DFT results

Task: estimate the PET-OMAD-S (machine-learned potential) result for Sn₄PbSe₅ (I4/m).
Answer: V/N 26.7 A^3/atom

Q: What does SOGGA11 give for V₃CuN (Pm3̄m)?
A: The V/N is 12.3 A^3/atom.

Q: What does r²SCAN give for Au2GeSe2Te (Imm2)?
A: The V/N is 27.0 A^3/atom.

Q: What does HISS give for HgBe4Se2Te3 (R3m)?
A: The V/N is 22.3 A^3/atom.

Q: What does r²SCAN+D3(BJ) give for AlClBrI (P2₁/m)?
A: The V/N is 35.9 A^3/atom.

Q: What does r²SCAN+SOC give for NbGaPd₂ (F222)?
A: The V/N is 15.4 A^3/atom.

Task: estimate the SCAN+rVV10 result for NiIn₂ (Fm3̄m).
Answer: V/N 19.1 A^3/atom

Q: What does BEEF-vdW give for Ta₄Nb₇Mo (I4/mmm)?
A: The V/N is 18.0 A^3/atom.

Task: estimate the r²SCAN result for PdNi₄Zn₅ (P4/mmm).
Answer: V/N 12.0 A^3/atom

Q: What does r²SCAN give for Ba₂In₆BiSb (Amm2)?
A: The V/N is 32.7 A^3/atom.

Q: What does WC give for HfCu₂Zn (Fm3̄m)?
A: The V/N is 14.0 A^3/atom.

Task: estimate the r²SCAN result for NbIr3 (Pm-3m) (at 2 GPa).
Answer: V/N 14.7 A^3/atom
Experiment gives NbIr3 (Pm-3m) at ambient pressure a volume of 14.75 Å³/atom (diffraction).